Computed values

Q: What does DFT-PBE give for MgZnZr2O6 (No. 146) (remark: doubtful)?
A: The length of lattice vector c is 14.47 Å.

Q: What does DFT (LDA) give for Fe2Co2Pd (No. 107) (ε_biax = +1.5% in the (100) plane)?
A: The length of lattice vector c is 15.79 Å, the crystal density is 9.694 g/cc, the average nearest-neighbor distance is 2.426 Å, the minimum first-shell coordination distance d_min of Co is 2.349 Å, the distance from cobalt to the furthest atom in its first coordination sphere is 2.805 Å and the lattice strain Δd/d_0 of the (100) planes is -1.470 %.

Q: What does PBE+D3(BJ) give for PtTe (R-3m) (+1% uniaxial strain along [1-100])?
A: The length of lattice vector c is 19.56 Å, the crystal density is 11.98 g/cc, the average nearest-neighbor distance is 2.607 Å, the minimum first-shell coordination distance d_min of Te is 2.607 Å, the distance from tellurium to the furthest atom in its first coordination sphere is 2.608 Å and the average lateral strain is -0.402 %.
In the lab, unstrained PtTe (R-3m) shows a = 3.963, c = 19.98 Å (diffraction).

Q: What does DFT-PBEsol give for 4H-SiC (ε_biax = +0.5% in the (10-10) plane)?
A: The length of lattice vector c is 10.13 Å, the crystal density is 3.190 g/cc, the average nearest-neighbor distance is 1.887 Å, the minimum first-shell coordination distance d_min of Si is 1.886 Å, the distance from silicon to the furthest atom in its first coordination sphere is 1.903 Å and the lattice strain Δd/d_0 of the (10-10) planes is -0.169 %.
In experiments on unstrained SiC (4-layer polytype, P63mc), the density is 3.2 g/cm³ (ceramic, sintered, mixed 4H/6H, powder with 1.69 wt% O). In experiments on unstrained SiC (4H, P63mc), a = 3.07, c = 10.1 Å (300 K).

Task: estimate the DFT-PBE result for Ti3AlC2 MAX phase (uniaxial [11-20] strain of +3%).
Answer: length of lattice vector c 18.56 Å, crystal density 4.139 g/cc, average nearest-neighbor distance 2.229 Å, minimum first-shell coordination distance d_min of C 2.069 Å, distance from carbon to the furthest atom in its first coordination sphere 2.228 Å and average lateral strain -0.537 %
In the lab, unstrained Ti3AlC2 (MAX phase, P63/mmc) shows a = 3.07, c = 18.57 Å. In the lab, unstrained Ti3AlC2 (P63/mmc) shows a density of 4.24 g/cm³ (ceramic).

Task: estimate the DFT-PBEsol result for stannite-type Cu2ZnSnSe4 (ε_biax = -1.5% in the (100) plane).
Answer: length of lattice vector c 11.15 Å, crystal density 5.795 g/cc, average nearest-neighbor distance 2.411 Å, minimum first-shell coordination distance d_min of Sn 2.585 Å, distance from tin to the furthest atom in its first coordination sphere 2.585 Å and lattice strain Δd/d_0 of the (100) planes 1.934 %
Experimentally, unstrained Cu2ZnSnSe4 (stannite, I-42m) has a = 5.688, c = 11.341 Å (300 K) and a density of 5.67 g/cm³ (298 K).

Q: What does DFT-PBEsol give for Al2Cu (No. 139) (uniaxial [100] strain of -2%)?
A: The length of lattice vector c is 11.27 Å, the crystal density is 4.597 g/cc, the average nearest-neighbor distance is 2.605 Å, the minimum first-shell coordination distance d_min of Al is 2.605 Å, the distance from aluminum to the furthest atom in its first coordination sphere is 2.905 Å and the average lateral strain is 0.561 %.
As measured, unstrained Al2Cu (I4/mcm) has a density of 4.35 g/cm³. As measured, unstrained Al2Cu (θ', I4/mmm) has a = 4.04, c = 5.8 Å (metastable precipitate in Al matrix).

Task: estimate the PBE+D3(BJ) result for epsilon-GaSe (uniaxial [11-20] strain of +2.4%).
Answer: length of lattice vector c 15.74 Å, crystal density 4.997 g/cc, average nearest-neighbor distance 2.460 Å, minimum first-shell coordination distance d_min of Se 2.475 Å, distance from selenium to the furthest atom in its first coordination sphere 2.492 Å and average lateral strain -0.602 %
In experiments on unstrained GaSe (phase not stated), the density is 5.03 g/cm³ (298 K). In experiments on unstrained GaSe (ε, P-6m2), c = 15.946 Å.